r2SCAN+U run on Li2CrO4 (Fd-3m) finished: volume = 9.7 Å³ per atom [lab value: Li2CrO4 (R-3): volume 12.68 Å³/atom (diffraction)]
DFT-r2SCAN run on N3S4Cl (Cmcm) finished: volume = 21.2 Å³ per atom
DFT-PBE run on LiCeMg (P6_3/mmc) finished: volume = 24.7 Å³ per atom
DFT-PBE run on NaGd2CuS4 (R3m) finished: volume = 22.2 Å³ per atom
r2SCAN+D4 run on HP-Bi2O3 (P31c) finished: volume = 15.7 Å³ per atom [lab value: Bi2O3 (P-421c): volume 16.91 Å³/atom (diffraction)]
r2SCAN+rVV10 run on Pb3Mg3HfO6(SO4)2 (P321) finished: volume = 14.2 Å³ per atom
DFT-r2SCAN run on pseudocubic CdIn2Se4 finished: volume = 29.3 Å³ per atom
DFT-PBE run on Y(AsF6)F2 (P2/m) finished: volume = 20.4 Å³ per atom
r2SCAN+rVV10 run on Na2TiBr6 (R3) finished: volume = 28.8 Å³ per atom
DFT-r2SCAN run on inverse perovskite Sm3InN finished: volume = 24.1 Å³ per atom [lab value: volume 23.64 Å³/atom (diffraction)]
r2SCAN+U run on MnTiO4 (I4_1md) finished: volume = 9.9 Å³ per atom
r2SCAN+U run on Fe3CrO6 (Cmc21) finished: volume = 10.6 Å³ per atom
HSEsol run on LaOBr (P4/nmm) finished: volume = 20.8 Å³ per atom [lab value: volume 21.31 Å³/atom (diffraction)]
DFT-r2SCAN run on Cs2ScInBr6 (Fm-3m) finished: volume = 38.5 Å³ per atom
DFT-r2SCAN run on Si3O4Br2Cl2 (I41) finished: volume = 29.3 Å³ per atom
DFT-r2SCAN run on MgAuAl (F-43m) finished: volume = 19.8 Å³ per atom